formula & space group & method & result & lab value \\
\hline
PbSb2O6-type MnSb2O6 & - & HISS & calculated E_gap 3.9 eV & MnSb2O6 (P321): band gap = 1.78 eV (nanostructure, photoacoustic spectroscopy) \\
CdAg2SiS4 & I-42m & PBEsol & cell volume per atom 22 A^3/atom & - \\